Calculated properties

At the MACE-MPA-0 (machine-learned potential) level, rhombohedral Sc3AlO6 in R3 shows an atomic volume of 11 Å³/atom.

At the PET-OMat-S (machine-learned potential) level, cubic manganese ditelluride in Fd-3m shows an atomic volume of 27 Å³/atom. As measured, MnTe2 (Pa-3) has a volume of 27.89 Å³/atom (diffraction).

According to DFT-PBEsol, rhombohedral Mg6TeSeO12 in R-3 has an atomic volume of 11 Å³/atom.

At the r2SCAN+rVV10 level, Bi2SbGaTe6 in Cm shows an atomic volume of 33 Å³/atom.